Calculated properties

Rb3CuI2 (space group Immm) ((001) biaxial strain, ε = +0.5%) was studied in HSE06, where its first-shell Rb bond distance (max.) equals 3.722 Å and its strain perpendicular to the (001) plane equals -0.399 %. Within PBEsol, stannite copper cadmium germanium selenide (+0.8% strain applied along the [100] axis) (remark: without LO-TO splitting) is found to have a highest phonon wavenumber at q = 0 (without LO–TO splitting) of 259 cm-1. Measurements on unstrained Cu2CdGeSe4 (Pmn21) find a highest zone-centre phonon of 277 cm⁻¹ (powder, 295 K, micro-Raman). Within HSE06+D3(BJ), 4H(a)-tantalum diselenide is found to have a cell volume per atom of 20.4 Å^3/atom. Experiment gives TaSe2 (P63/mmc) a volume of 21.67 Å³/atom (diffraction). Within HSE06+D3(BJ), AgSbS2 (space group Pnma) is found to have an average electron effective mass of 0.34 m_0. Mg2SSe (space group R-3m) (-3% biaxial strain in the (0001) plane, other dimensions held) was studied in MN12-SX, where its theoretical energy band gap equals 3.36 eV. Within LDA, Y2RhNi (space group P4/mmm) (remark: doubtful) is found to have a DOS within ~0.2 eV of EF of 0.533 states/eV per atom. Ga2AlBAs4 (space group R3m) was studied in r²SCAN+D3(BJ), where its harmonic average of the effective mass of holes over crystal directions equals 0.142 m_0. Within r²SCAN+D3(BJ)-ATM+SOC, Au2ZnGa2 (space group P-3m1) (lattice fixed to that of Pt2ZnGa2) is found to have a theoretical energy band gap of 0.00 eV. SrHg3Ga (space group I4mm) (+0.75% uniaxial strain along [100]) was studied in PBEsol (remark: without LO-TO splitting), where its highest phonon wavenumber at q = 0 (without LO–TO splitting) equals 180 cm-1. YbCd2Sb2 (space group P-3m1) was studied in PBEsol, where its ΔHf equals -0.42 eV/atom. Within EAM (force field), Mg4AuAl (space group I422) (remark: doubtful: it relaxed to a cell whose proportions differ from the given one's by over 8%) is found to have a cell volume per atom of 21.1 Å^3/atom. Within SCAN+rVV10, zinc-blende CdTe (space group F-43m) (+1.5% uniaxial strain along [110]) is found to have an elastic strain energy of 0.534 meV per atom and an applied uniaxial stress (σ > 0 for tension) of 0.416 GPa. Within PBEsol+SOC, hcp cobalt (space group P6_3/mmc) (+4.5% shear, axes [1-100] and [0001]) is found to have a DOS within ~0.2 eV of EF of 0.879 states/eV per atom, a largest single-site spin moment (m_max) of 1.580 μ_B and a highest atom-resolved orbital moment mL in absolute value of 0.068 μ_B. When unstrained Co (P63/mmc) is measured, the ordered moment is 1.71 μB (powder, for Co). Within optPBE-vdW, B4N2AsP (space group Pm) is found to have a DOS within ~0.4 eV of EF of 0.025 states/eV per atom. Within SevenNet-l3i5 (machine-learned potential), CaAg2 (space group C2/m) is found to have a cell volume per atom of 23.9 Å^3/atom. As measured, CaAg2 (Imma) has a volume of 23.05 Å³/atom (diffraction). MnGaGe (space group P4/nmm) (-2.4% axial strain along [100] at fixed cross-section) was studied in BEEF-vdW (remark: doubtful), where its elastic strain energy equals 4.328 meV per atom and its applied uniaxial stress (σ > 0 for tension) equals -3.534 GPa. Within r²SCAN, TiNiCuSi2 (space group I-4m2) is found to have a cell volume per atom of 13.0 Å^3/atom. Rb2CaMgSb2 (space group P-4m2) was studied in PBEsol (remark: without LO-TO splitting), where its highest phonon wavenumber at q = 0 (without LO–TO splitting) equals 219 cm-1. ordered MoSe0.5Te1.5 (space group Pm) (-3% strain applied along the [100] axis) was studied in r²SCAN+D3(BJ), where its lattice parameter a equals 6.111 Å, its lattice constant b equals 3.448 Å, its c-axis lattice parameter equals 7.053 Å, its volumetric mass density equals 7.304 g/cm^3, its average nearest-neighbor distance equals 2.633 Å and its smallest first-neighbour distance of selenium equals 2.507 Å. Within PBEsol+U, LaIr3Pt2 (space group P6/mmm) is found to have a DOS within ~0.2 eV of EF of 0.825 states/eV per atom. Within LDA, disodium oxide (space group Fm-3m) is found to have a theoretical energy band gap of 2.15 eV. Within r²SCAN, Mo2AlRh (space group P4/mmm) is found to have an in-plane ρλ product of 9.802 10⁻¹⁶ Ω m² and a product of resistivity and electron mean free path along the c direction of 11.97 10⁻¹⁶ Ω m². SrMgCu2Si2 (space group P-3m1) was studied in PBEsol, where its ΔHf equals -0.32 eV/atom. ordered Mg0.5Zn0.5O (space group Cmmm) (pressurized to 4.5 GPa) was studied in HSE06+BSE, where its refractive index n at 589 nm with electron-hole interaction equals 1.898.